[TM] Cd3STeSe in Cm: ΔH_mix relative to Cd3STe2 (P3m1) and Cd3SSe2 (P3m1) = 2.836 meV per atom
[PBEsol] LaYC4 in Cmmm: density of electronic states g(E) within roughly 0.2 eV on either side of the Fermi level = 0.297 states/eV per atom
[PBEsol] In2As in P63/mmc (remark: doubtful): density of electronic states g(E) within roughly 0.2 eV on either side of the Fermi level = 0.340 states/eV per atom
[LDA] rock-salt InN in Fm-3m: atomic volume = 12 Å3/atom [expt.: InN (P63mc): volume 15.39 Å³/atom (diffraction)]
[AM05] Rb2HfBrI5 in I4mm: one-third of the trace of the high-frequency dielectric tensor = 3.961, polarization-averaged long-wavelength refractive index = 1.990, birefringence (n_e − n_o) = -0.045
[PBEsol] HfV3N4 in Pmm2: density of electronic states g(E) within roughly 0.2 eV on either side of the Fermi level = 0.529 states/eV per atom, arithmetic mean of the Voigt and Reuss shear moduli = 184.8 GPa, Young's modulus (Voigt–Reuss–Hill average) = 465.0 GPa, Poisson's ratio from the Hill-averaged bulk and shear moduli = 0.258, speed of sound (longitudinal, polycrystalline) = 8.018 km/s, transverse acoustic velocity v_T in polycrystalline form = 4.580 km/s
[vdW-DF3-opt2] tetradymite-type Sb2SeTe2, at 4 GPa: atomic volume = 28 Å3/atom [expt.: Sb2SeTe2 (R-3m) at ambient pressure: volume 30.32 Å³/atom (302 K, diffraction)]
[r2SCAN] SnPbS2 in P-3m1: density of electronic states g(E) within roughly 0.4 eV on either side of the Fermi level = 0.073 states/eV per atom, highest Γ-point phonon frequency of the simulation cell = 231.1 cm-1
[PET-OMAD-S (machine-learned potential)] stannite-type Cu2ZnSnS4: arithmetic mean of the Voigt and Reuss shear moduli = 27.79 GPa, Young's modulus (Voigt–Reuss–Hill average) = 74.35 GPa, elastic stiffness c11 = 97.58 GPa, elastic stiffness c12 = 66.46 GPa, elastic stiffness c13 = 65.39 GPa, elastic stiffness c33 = 97.40 GPa
[HSE06] PtBiTe in Pmn21, +2.4% uniaxial strain along [001]: calculated electronic band gap = 0.0 eV [expt.: unstrained PtBiTe (pyrite type): band gap 0 eV (a metal, no gap)]
[MACE-MPA-0+D3(BJ) (machine-learned potential)] PdSe2Br6 in P-1 (remark: without LO-TO splitting): top zone-centre optical mode = 265 cm-1
[LDA] NbAs in I41md, -1% biaxial strain in the (110) plane: lowest optical phonon frequency at Γ (imaginary shown as negative) = 153.6 cm-1
[PBEsol] Ru3CuAl4 in Pmmm: density of electronic states g(E) within roughly 0.2 eV on either side of the Fermi level = 0.255 states/eV per atom, arithmetic mean of the Voigt and Reuss shear moduli = 113.9 GPa, Young's modulus (Voigt–Reuss–Hill average) = 286.1 GPa, Poisson's ratio from the Hill-averaged bulk and shear moduli = 0.256, speed of sound (longitudinal, polycrystalline) = 6.789 km/s, transverse acoustic velocity v_T in polycrystalline form = 3.889 km/s
[optB88-vdW] Cd5SnS5Te in P3m1 (remark: without LO-TO splitting): top zone-centre optical mode = 233 cm-1
[r2SCAN] HfTiMnPd in P4mm (remark: without LO-TO splitting): top zone-centre optical mode = 306 cm-1
[PBEsol] Rb2NaInCl4 in P2/m, on the lattice of Rb2NaInBr4: lowest optical phonon frequency at Γ (imaginary shown as negative) = -44.04 cm-1, one-third of the trace of the high-frequency dielectric tensor = 2.784, polarization-averaged long-wavelength refractive index = 1.669
[WC] Rb2AuCl in P4/mmm: calculated minimum direct band gap = 2.335 eV
[MACE-MPA-0 (machine-learned potential)] Cd4Zn2SeS3Te2 in C2: bulk modulus = 45 GPa
[PBEsol] B3PAsSb in P3m1, at 8 GPa: calculated minimum direct band gap = 1.690 eV
[r2SCAN] TaTi2Mo3Al2 in C2: density ρ = 8.089 g/cc, ⟨d_NN⟩ = 2.559 angstrom, unit-cell parameter a = 7.058 angstrom, lattice parameter b = 7.087 angstrom, lattice parameter c = 5.077 angstrom, conventional unit cell angle β = 90.56 °
[MN12-SX] B2PAs in Pmc21, +2.4% biaxial strain in the (001) plane, other dimensions held: calculated electronic band gap = 1.3 eV
[AM05] Au2AgGa2 in P-3m1 (remark: without LO-TO splitting): top zone-centre optical mode = 219 cm-1
[r2SCAN] Ir2FeNi in I-4m2: density ρ = 16.08 g/cc, ⟨d_NN⟩ = 2.616 angstrom, unit-cell parameter a = 3.700 angstrom, lattice parameter c = 7.529 angstrom, mean bond length between the Fe site and its 12 nearest neighbours = 2.632 angstrom
[r2SCAN] Ge2Si in I-4m2, +3% shear strain between [001] and [110]: energy difference ΔE with respect to the unstrained lattice = 4.482 meV per atom, τ = 2.210 GPa
[HSE12s] Cr3N in P6322, -4.5% biaxial strain in the (0001) plane, other dimensions held: calculated electronic band gap = 0.0 eV
[AM05] Mg3GaO in Pm-3m: atomic volume = 15 Å3/atom
[HSE06+D3(BJ)] 2H-NbSe2, +1.5% biaxial strain in the (0001) plane (remark: without LO-TO splitting): top zone-centre optical mode = 314 cm-1
[PBEsol] Li2O in P42/mnm, +3% biaxial strain in the (001) plane, other dimensions held: ⟨d_NN⟩ = 1.932 angstrom, smallest first-neighbour distance of oxygen = 1.932 angstrom, longest center-to-vertex distance in the O coordination polyhedron = 1.947 angstrom
[PBEsol] ZrV2CuN in P4/mmm, on the lattice of ZrTi2CuN (remark: without LO-TO splitting): top zone-centre optical mode = 641 cm-1
[rev-vdW-DF2] Zr3Pt2NiGa3 in P-62m: density of electronic states g(E) within roughly 0.2 eV on either side of the Fermi level = 0.282 states/eV per atom
[PBEsol] Hf2Mo in Cmcm, +2% uniaxial strain along [010] (remark: without LO-TO splitting): top zone-centre optical mode = 180 cm-1
[r2SCAN] KNaTeBr6 in P312, +0.5% uniaxial strain along [11-20] (remark: without LO-TO splitting): top zone-centre optical mode = 195 cm-1